A sheet of BiSbSe3 (biaxially strained in plane by +4%) was studied in DFT-PBEsol, where its frequency of the lowest Γ-point optical mode (negative values denote imaginary frequencies) equals 43.87 cm⁻¹.

Within DFT-PBE, W4Se7S (space group Cm) ((001) in-plane biaxial strain of -3%) is found to have an electron effective mass m* of 0.42 m0.

Measurements on Rb2S (Fm-3m) find a volume of 37.31 Å³/atom (diffraction). Within PBE+D3(BJ), antifluorite Rb2S (space group Fm-3m) is found to have an average volume per atom of 38 Å3/atom.

Within PW91, Ta2VC3 (space group Immm) ((001) in-plane biaxial strain of +2.4%) is found to have a density of states within about 0.2 eV of the Fermi energy of 0.487 states/eV per atom, a strain energy per atom of 23.34 meV atom⁻¹ and a mean in-plane stress σ∥ (positive = tensile) of 14.18 GPa.

Ba2Mn3As2O2 (space group I-4m2) was studied in DFT-HSE06, where its largest atomic spin magnetic moment equals 3.977 μ_B.

Pb3HfTi2O9 (space group Cmmm) was studied in DFT (LDA), where its average volume per atom equals 12 Å3/atom.

HfZrV2O8 (space group Pm) was studied in DFT-PBEsol, where its density of states within about 0.4 eV of the Fermi energy equals 0.227 states/eV per atom, its spin polarization P close to the Fermi level equals 76.45 % and its largest atomic spin magnetic moment equals 1.013 μ_B.

Ga2AlAs2Bi (space group I-4m2) (with the lattice vectors of Ga2AlAs2Sb) was studied in PET-MAD-S 1.6 (machine-learned potential), where its compression modulus equals 67 GPa.

Within revPBE, TiNi (space group P4/nmm) is found to have a density of states within about 0.2 eV of the Fermi energy of 1.251 states/eV per atom.

Within DFT-PBE, filled skutterudite EuOs4Sb12 is found to have an average volume per atom of 25 Å3/atom.

ScPb2NbO6 (space group Amm2) ((001) in-plane biaxial strain of -0.5%) was studied in WC (remark: doubtful), where its electron effective mass m* equals 0.98 m0.

NbRu (space group P4/mmm) was studied in RPBE, where its frequency of the lowest Γ-point optical mode (negative values denote imaginary frequencies) equals 130.8 cm⁻¹.